tetragonal Ti4WC4 (space group I4/m) (face: (0 0 1)) was studied in r2SCAN, where its average surface energy γ_avg of the Wulff particle equals 1.97 J m⁻², its area fraction of the dominant facet family in the Wulff shape equals 63 %, its flatness of the equilibrium crystal habit equals 1.14, its elongation of the Wulff shape equals 1, its sphericity of the Wulff shape equals 0.82 and its energy of formation of a 5 nm nanocrystal equals -0.596 eV/atom.
Within r2SCAN, rhombohedral CaNb3C4 (space group R-3m) is found to have a mass per unit volume of 6.22 g/cc, a decomposition energy (negative if stable) of 164 meV per atom, an E_coh of 6.88 eV/atom and a total density of states (TDOS) at EF of 0.37 per eV per atom.
Within HSE06, orthorhombic ZnSO4 (space group Pna21) is found to have a calculated Eg^dir of 6.28 eV, a mass per unit volume of 3.68 g/cc and a decomposition energy (negative if stable) of 21 meV per atom. In experiments on ZnSO4 (Pnma), the density is 3.8 g/cm³.
Within RPBE, the (001) face of monoclinic SnIr2Te2S (space group P21) (remark: on (001), next to Ir) is found to have a dissociative adsorption barrier of gas-phase CH4 (RPBE) of 0.68 eV, an ETS for CH4 dissociation in RPBE of 0.68 eV and a RPBE dissociative adsorption energy of CH4 (adjacent fragments) of 0.43 eV.
Within r²SCAN+rVV10, Cs7Ga9S16 (space group P2) is found to have a shear elastic modulus of 8 GPa and an E-modulus of 21 GPa.
Within HSE06, monoclinic Li2H4TeO6 (space group C2/m) is found to have a calculated Eg^dir of 5.37 eV.
Within r2SCAN, the (301) surface of Fe2Al3 (space group C2/m) is found to have an electron work function of 4.37 eV.
Within HSE06+D3, rhombohedral Hg2(BF4)F3 (space group R-3m) is found to have a calculated Eg^dir of 3.13 eV, a calculated band gap with SOC of 3.04 eV, a mass per unit volume of 5.81 g/cc and a decomposition energy (negative if stable) of 54 meV per atom.
trigonal Ba23PbSb8(BO3)8 (space group P3m1) was studied in r2SCAN, where its E_form equals -2.48 eV/atom.
Within r²SCAN+rVV10, tetragonal Ta5Se2 (space group I4/mmm) is found to have an E_form of -0.46 eV/atom.
Within r²SCAN, for its lowest face, tetragonal BaMn2Co4Ge2 (space group P4/mmm) is found to have a surface energy of 0.65 J m⁻² and a work function of 1.26 eV.
K8Tl3MgNbO3F12 (space group I4mm) was studied in DD-RSH-CAM with spin-orbit coupling, where its calculated band-gap energy equals 4.94 eV.
orthorhombic BaAg2GeS4 (space group I222) was studied in DD-r²SCANH with spin-orbit coupling, where its DD-r²SCANH direct–fundamental gap difference Eg,dir − Eg equals 0.06 eV.
Cs2CuSc3Se6 (space group P321) was studied in r²SCAN+rVV10, where its mass per unit volume equals 4.53 g/cc, its decomposition energy (negative if stable) equals 55 meV per atom and its E_coh equals 4.52 eV/atom.
orthorhombic ordered Sr0.5Ca0.5HfO3 (space group Pmn21) was studied in r²SCAN+rVV10, where its shear elastic modulus equals 98 GPa and its E-modulus equals 247 GPa.
Within r2SCAN, triclinic Li8Ag32AuF39 (space group P1) (no spin) is found to have a mass per unit volume of 7.13 g/cc and an E_coh of 3.28 eV/atom.
KAgMgTe2 (space group I-4m2) was studied in HSE06, where its calculated band-gap energy equals 2.27 eV.
orthorhombic ordered Na0.5Li0.5SbSe2 (space group Imma) was studied in r²SCAN+rVV10, where its mass per unit volume equals 5.07 g/cc, its decomposition energy (negative if stable) equals 25 meV per atom and its E_coh equals 3.10 eV/atom.
rhombohedral KTi4O3N2 (space group R-3m) was studied in r²SCAN+rVV10, where its K0 equals 199 GPa.
hexagonal BaPt (space group P63/mmc) was studied in r²SCAN+rVV10, where its K0 equals 58 GPa.
Within r²SCAN+rVV10, the (0001) face of rhombohedral InHf2ZrS6 (space group R-3) is found to have an electron work function of 4.09 eV.
The (100) face of monoclinic Al3O3(PO4) (space group P21/c) was studied in r2SCAN, where its surface energy per unit area equals 0.50 J m⁻².
Within HSE06+D3, tetragonal AgCdSCl (space group P-4m2) is found to have a calculated Eg^dir of 1.39 eV, a calculated band gap with SOC of 1.37 eV, a mass per unit volume of 5.07 g/cc and a decomposition energy (negative if stable) of 121 meV per atom.
orthorhombic ordered Ga0.4Al0.6Sb (space group Imm2) was studied in r²SCAN+rVV10, where its K0 equals 57 GPa.
Within r2SCAN, rhombohedral Mn2Co8Ir10B (space group R-3m) is found to have a calculated band-gap energy of 0.00 eV.
Within HSE06, orthorhombic Tb7BiO12 (space group Pcca) is found to have an atomic volume of 15.4 Å³ per atom.
Within r²SCAN+rVV10, tetragonal ordered Mg0.75Hg0.25BeTe2 (space group P-4) is found to have a shear elastic modulus of 23 GPa and an E-modulus of 60 GPa.
The (111) face of cubic ScNi3Cu2 (space group P213) was studied in r2SCAN, where its surface energy per unit area equals 1.98 J m⁻².
Within r2SCAN, full-Heusler Fe2TiSn is found to have a K0 of 132 GPa.
monoclinic KVTeO5 (space group P21/c) was studied in r²SCAN+rVV10, where its atomic volume equals 14.8 Å³ per atom. Experiment gives it a volume of 15.41 Å³/atom (293 K, diffraction).
The (203) surface of Be2SiC2 (space group P42/nmc) was studied in r2SCAN, where its surface energy per unit area equals 1.84 J m⁻².
Within r2SCAN, rhombohedral Hf11Ge2N10 (space group R-3m) is found to have an E_form of -1.67 eV/atom.